gamma-titanium monoaluminide, (100) face by PBE -> surface energy 1.92 J/m2
trizirconium tetranitride (space group P2/c, No. 13) by r2SCAN -> calculated least direct gap 1.12 eV [experiment: Zr3N4 (cubic (c-Zr3N4), I-43d): band gap = 1.6 eV]
Cd3P3Pr (space group P63/mmc, No. 194) by HSE06 (remark: 4f levels left out) -> calculated band gap 0.98 eV
CuNbCl6 (space group Cm) by r2SCAN+rVV10 -> magnetic moment 0.00 μB/atom
P2Pd2Y (space group I4/mmm, No. 139) by r2SCAN -> formation energy -1.02 eV/atom
H2LiO4V (space group Fdd2, No. 43) by DD-r2SCANH -> excess of the least direct gap over the band gap by DD-r2SCANH 0.00 eV
2H-silver indium oxide by r2SCAN+rVV10 -> density 7.25 g/cm³, cohesive energy 4.15 eV/atom
CsLi3O2 (space group P-3m1, No. 164) by r2SCAN -> volume 12.3 Å³/atom
Si: silicon with 3 N added, in charge state +1, structure 0753b8 by our DFT code (PBEsol) -> energy from the start 0.53 eV
niobium dioxide fluoride (space group Amm2, No. 38) by r2SCAN+rVV10 -> volume 15.3 Å³/atom
PSU (space group P4/nmm, No. 129) by r2SCAN (remark: the magnetic order is undecided) -> largest atomic moment 2.24 μB, magnetisation 0.50 T, size of the spin polarisation at Fermi level 65 %, lead of parallel spins over the best other order 1 meV per magnetic atom [experiment: ordered moment = 1.6 μB (ZrSiS type, for U), saturation moment per atom = 0.3467 μB (5 K, spontaneous moment from easy-axis magnetisation)]
Ge, doped with 10^19.5 cm⁻³ Ga, grown at 800 °C by our DFT code (r2SCAN) -> log10 of the holes per cm³ 19.50
Bi4K3Te8 (space group R-3m, No. 166) by r2SCAN -> density 5.71 g/cm³, energy above competing phases 88 meV/atom, cohesive energy 2.54 eV/atom, states at Fermi level 0.68 per eV per atom
+1% strained surface of H–Si–S–Si(O)–CH3 dimers by r2SCAN ΔSCF with a full core hole -> O 1s shift -1.12 eV, Si 2p shift of the left atom 0.80 eV, Si 2p shift of the right atom 1.36 eV
Ge3LaRh6Zn (space group P-6m2, No. 187), (20-21) face by learned potential, on a structure that it relaxed and DFT didn't -> adsorption energy of N by a learned potential, which relaxed the structure -0.73 eV, adsorption energy of O by a learned potential, which relaxed the structure -0.40 eV, adsorption energy of N less that of O by a learned potential, which relaxed the structure -0.33 eV
BaAg2As2 (space group I4/mmm) by PBE -> volume 24.0 Å³/atom [experiment: volume = 23.02 Å³/atom (295 K, diffraction)]
I6Mg2Pb (space group P-3m1, No. 164) by r2SCAN -> electronic permittivity by r2SCAN 4.58
Ga2GeRh2 (space group P-3m1, No. 164) by r2SCAN -> density 8.95 g/cm³, energy above competing phases 78 meV/atom, cohesive energy 4.59 eV/atom, states at Fermi level 0.45 per eV per atom
Si with 4×10¹³ cm⁻³ Al at +0.33% strain by VASP (PBEsol) (remark: the next with an even envelope) -> splitting to the next level 22.2 meV
Ag2Au3S5 (space group C2/m) by r2SCAN -> density 7.11 g/cm³, energy above competing phases 22 meV/atom, cohesive energy 3.18 eV/atom
NC–Si–O–Si–Br dimers at +1.5% strain by PBE -> strain and crowding energy 0.52 eV per dimer
cadmium-doped AlAs with a dopant concentration of 10^19 cm⁻³, grown at 900 °C and anion share 0.3 by VASP (PBEsol with hybrid band edges) (remark: in holes, at the solubility limit) -> log10 of the doping limit per cm³ 17.28
Al2BaGe2 (space group I4/mmm, No. 139) by r2SCAN -> magnetic moment 0.00 μB/atom
ThTeO4 (space group P21/c) by r2SCAN+D4 -> magnetic moment 0.00 μB/atom
CdSn2Cl6 (space group R-3m) by TASK -> calculated band gap 3.83 eV
OV⁰ defect with three cap-site Ge atoms in cubic SiC strained by (+0.3%, +0.3%, +1.2%) by r2SCAN with broken-symmetry determinants -> zero-spin state above the triplet 0.21 eV
AlN: AlN with 2 Ge added, and 2 Al and 1 N removed, in charge state +1, structure 05bc81 by r2SCAN -> energy from the start -1.32 eV
LiNbO3-type O3PbZn by r2SCAN+rVV10 -> volume 12.1 Å³/atom
Na2O3Sn2 (space group Pmc21, No. 26) by HSE06 -> calculated least direct gap 1.53 eV
NbSn3 (space group Cmce, No. 64) by r2SCAN+rVV10 -> formation energy 0.02 eV/atom
KNaO4Sc2 (space group R-3m, No. 166) by r2SCAN -> formation energy -3.07 eV/atom
GaMg2O6Sb (space group R3, No. 146) by r2SCAN+rVV10, averaged at 300 K -> mean hole mass 3.43 mₑ